DFT results

| crystal | space group | system | theory | remark | result | experiment |
|---|---|---|---|---|---|---|
| Sr2La2CoFeO8 | Cmmm | - | DFT-r2SCAN | - | calculated Eg^dir 1.65 eV | - |
| tetragonal FePd₆Au intermetallic | P4/mmm, tetragonal | (112) face | DFT-r2SCAN | on (112), S next to Fe and Pd, H to Au and Pd | r²SCAN co-adsorption energy of adjacent H₂S fragments -1.62 eV | - |
| Ba5Ta4O15 | P-3m1 | - | DFT-r2SCAN | - | average volume per atom 14 Å³/atom | volume = 14.29 Å³/atom (298 K, diffraction) |
| 1T-zirconium(IV) sulfide | - | Al_Zr | r²SCAN+rVV10, against HSE06's band edges | - | depth ΔE of the deepest defect level from the closer of Ec and Ev 0.23 eV; donor depth below Ec 1.45 eV; Al acceptor level above the valence band maximum 0.23 eV | - |